Simulation summary

FeCo2Ga [Cmmm], +2% equibiaxial strain in (001) by GGA-PBEsol => maximum first-shell bond length around iron 2.466 Å, strain perpendicular to the (001) plane -2.471 %
Ag6SiMoO8 [R3], +2.25% equibiaxial strain in (10-10) by PET-OMat-S (machine-learned potential) => E(ε) − E(0) 2.716 meV per atom, avg. in-plane stress (+ = tension) 1.179 GPa
scheelite-type thorium orthogermanate, +0.75% equibiaxial strain in (001) by r²SCAN => volume 13 Å³ per atom; vs measured: unstrained ThGeO4 (I41/amd): volume 14.24 Å³/atom (diffraction)
TaNbV2N4 [Pm], +1.5% uniaxial strain along [100] by LDA => DOS near E_F (about ±0.4 eV) 0.178 states/eV per atom
PtS2 (platinum disulphide), 2D form, biaxially strained in plane by +2% by GFN1-xTB (tight binding) => hole effective mass m_h* harmonically averaged over directions 1.623 m₀, E(ε) − E(0) 7.334 meV per atom, average in-plane stress (tensile positive) 1.507 N/m
Ga2Al3As3Sb2 [R3m], +2% equibiaxial strain in (11-20) by GGA-PBEsol => E(ε) − E(0) 7.266 meV per atom, avg. in-plane stress (+ = tension) 2.367 GPa
TiCo2Bi [Fm-3m] by GGA-PBEsol => DOS near E_F (about ±0.2 eV) 1.336 states/eV per atom, ⟨v_F⟩ 1.405 10⁵ m/s, spin polarisation of the electronic states near the Fermi level -64.36 %, largest single-site spin moment (m_max) 0.882 μ_B
Ni3Ag3Sn2 [Pmm2] by PET-OMat-S (machine-learned potential) => lowest optical phonon frequency at Γ (imaginary shown as negative) 42.19 cm-1
Li3LaPAs [P3m1] by GGA-PBE => heat of formation -1.0 eV per atom
VBO3 (vanadium(III) borate) [R-3c], lattice parameters set to CrBO3 values by GGA-PBEsol => DOS near E_F (about ±0.2 eV) 0.386 states/eV per atom, spin polarisation of the electronic states near the Fermi level 100 %, largest single-site spin moment (m_max) 1.531 μ_B
LaZn [Pm-3m] by LDA => DOS near E_F (about ±0.2 eV) 0.960 states/eV per atom, ⟨v_F⟩ 4.561 10⁵ m/s, shear modulus (VRH average) 27.34 GPa, Hill Young's modulus E_H 70.63 GPa, elastic stiffness c11 79.53 GPa, elastic stiffness c12 44.91 GPa
Hf2CN [C2/m], lattice parameters set to Nb2CN values by TPSS => DOS near E_F (about ±0.2 eV) 0.209 states/eV per atom
InGaAl2N4 [P-4m2] by LDA => volume 12 Å³ per atom
AuAgZn2 [Fm-3m], +2.4% biaxial strain in the (001) plane by GGA-PBE (remark: doubtful) => E(ε) − E(0) 0.102 meV per atom
Si7C3 [Imm2], at p = 8 GPa by GGA-PBEsol => maximum first-shell bond length around carbon 1.928 Å, relative change in volume ΔV/V_0 -5.577 %
6H-SiC [P63mc], +2% biaxial strain in the (10-10) plane, other dimensions held by GFN1-xTB (tight binding) => hole effective mass m_h* harmonically averaged over directions 0.989 m₀; vs measured: unstrained SiC (6H, P63mc): hole mass 1 m_e
ZrHfPb2 [Pmma] by PET-OMat-S (machine-learned potential) => volume 24 Å³ per atom
Sc6Se2Te7 [C2/m] by rSCAN (remark: doubtful: it includes the strain energy of another functional's geometry) => heat of formation -1.5 eV per atom
W3MoSe4Te4 [Cm] by MACE-MPA-0+D3(BJ) (machine-learned potential) => volume 23 Å³ per atom
SnGeSi4 [Imm2] by GGA-PBEsol (remark: without LO-TO splitting) => ω_max(Γ) 458 cm-1
Sr3Fe2O5Br2 [I4/mmm], +0.75% uniaxial strain along [001] by PBE+D3(BJ) => volume 16 Å³ per atom; vs measured: unstrained Sr3Fe2O5Br2 (I4/mmm): volume 16.56 Å³/atom (diffraction)
FeCoF4 [Cmmm], uniaxially strained by -2.4% along [010] by GGA-PBE => largest single-site spin moment (m_max) 3.620 μ_B
InGaSe2, 2D form by HSE06@PBE (remark: doubtful) => IP 6.3 eV
RbAu4Ga6 [P-6m2] by r²SCAN => ρ 9.986 g/cm3, average nearest-neighbour interatomic distance 2.752 Å, lattice constant a 7.677 Å, lattice constant c 4.208 Å, average distance from the Ga site to its first coordination shell 2.879 Å
InGaO3 [R-3] by PBE+D3(BJ) (remark: without LO-TO splitting) => ω_max(Γ) 625 cm-1
Zn2TeSe [P3m1] by MACE-MPA-0 (machine-learned potential) => shear modulus (VRH average) 21.52 GPa, Hill Young's modulus E_H 56.24 GPa, elastic stiffness c11 78.63 GPa, elastic stiffness c12 37.94 GPa, elastic stiffness c13 27.13 GPa, elastic stiffness c33 94.51 GPa
MgHgS10 [C2/m] by PBE+D3 (remark: doubtful: it includes the strain energy of another functional's geometry) => heat of formation -0.1 eV per atom
Au3Ag2Cu2Al2 [P3m1], at p = 6 GPa by EAM (force field) => volume 15 Å³ per atom
GdNdRh2Cd2 [Pnma] by PBE+U => heat of formation -0.6 eV per atom
HfVO4 [R-3m], lattice parameters set to HfSnO4 values by r²SCAN => calculated band-gap energy 0.0 eV
Zr3S4Se2 [P-3m1] by r²SCAN (remark: doubtful: it includes the strain energy of another functional's geometry) => heat of formation -1.7 eV per atom
2H-tantalum disulphide, at p = 3 GPa by optB88-vdW => lowest optical phonon frequency at Γ (imaginary shown as negative) 25.87 cm-1